Calculations on Sb (space group Im-3m) (at 2 GPa) with PBEsol+SOC yield an atomic volume of 25 A^3/atom. Measurements on Sb (R-3m) at ambient pressure find a volume of 30.20 Å³/atom (diffraction).
With HSE06 hybrid DFT, we obtain for cubic CdGeMg (space group F-43m, cubic) (uniaxial [111] strain of +1.5%) an atomic volume of 22 A^3/atom.